Within PET-OMAD-S (machine-learned potential), CdO in R3m is found to have a mean atomic volume of 16 Å³ per atom. Experimentally, CdO (Fm-3m) has a volume of 12.94 Å³/atom (diffraction).
Within LDA, AuGaSe2 in P42/m (remark: doubtful: it relaxed to a cell whose proportions differ from the given one's by over 8%) is found to have an effective mass of electrons of 0.54 m_e.